{"compound": "orthorhombic AuLaOS", "space_group": "Cmme", "system": "neutral lanthanum monovacancy, supercell size: 32 atoms", "method": "DFT-PBEsol", "calculated widest gap near the Fermi level [eV]": 0.948, "calculated gap between filled and empty levels [eV]": 0.000}
{"compound": "HoOH", "space_group": "F-43m", "system": "N substituting for O, 25% N", "method": "ωB97X", "remark": "doubtful", "calculated widest gap near the Fermi level [eV]": 5.617, "calculated gap between filled and empty levels [eV]": 0.000, "net spin moment of the cell [μB]": 15.44, "largest spin moment on one atom [μB]": 3.928}
{"compound": "rhombohedral MnPbNa2Br6", "space_group": "R3", "system": "iodine substituting for bromine (site 1 of 2), sublattice concentration 1/18", "method": "HISS", "calculated widest gap near the Fermi level [eV]": 4.196, "calculated gap between filled and empty levels [eV]": 4.196, "net spin moment of the cell [μB]": 15, "largest spin moment on one atom [μB]": 4.707}
{"compound": "tetragonal ordered Ge0.7Si0.3", "space_group": "I-4m2", "method": "PBE0", "calculated widest gap near the Fermi level [eV]": 1.681, "calculated gap between filled and empty levels [eV]": 1.681}
{"compound": "rhombohedral GaCdSbTe", "space_group": "R3m", "system": "tin substituting for gallium, sublattice concentration 1/7", "method": "DFT-HSE06", "calculated widest gap near the Fermi level [eV]": 0.328, "calculated gap between filled and empty levels [eV]": 0.000}
{"compound": "trigonal ordered Sn0.5Ge0.5S0.25Se1.75", "space_group": "P3m1", "method": "HSE03", "calculated widest gap near the Fermi level [eV]": 0.383, "calculated gap between filled and empty levels [eV]": 0.383}
{"compound": "monoclinic Cd4GeSe6", "space_group": "Cc", "system": "phosphorus substituting for selenium (site 1 of 6), sublattice concentration 1/24", "method": "DFT-r2SCAN", "calculated widest gap near the Fermi level [eV]": 0.789, "calculated gap between filled and empty levels [eV]": 0.789, "lab value": "undoped Cd4GeSe6 (Cc): band gap = 1.77 eV (single crystal, direct, photocurrent quantum yield spectra)"}
{"compound": "orthorhombic ordered Cd0.5Zn0.5O", "space_group": "Cmmm", "system": "antimony substituting for cadmium, sublattice concentration 1/8", "method": "vdW-DF-C09", "calculated widest gap near the Fermi level [eV]": 0.920, "calculated gap between filled and empty levels [eV]": 0.000}
{"compound": "Ge8S3SeTe4", "space_group": "P1", "method": "DFT (LDA)", "calculated widest gap near the Fermi level [eV]": 0.369, "calculated gap between filled and empty levels [eV]": 0.369}
{"compound": "SnSi3", "space_group": "P1", "method": "DFT-r2SCAN", "calculated widest gap near the Fermi level [eV]": 0.510, "calculated gap between filled and empty levels [eV]": 0.510}
{"compound": "monoclinic Al2GaIn3As6", "space_group": "Cm", "method": "r2SCANh", "calculated widest gap near the Fermi level [eV]": 1.302, "calculated gap between filled and empty levels [eV]": 1.302}
{"compound": "α-Cu3V2O8", "space_group": "P-1", "system": "Be substituting for Cu (5-fold site), 1 in 6", "method": "GW (G₀W₀@r2SCAN)", "calculated widest gap near the Fermi level [eV]": 2.430, "calculated gap between filled and empty levels [eV]": 2.430, "lab value": "undoped Cu3V2O8 (P-1): band gap = 2.18 eV (powder, diffuse reflectance)"}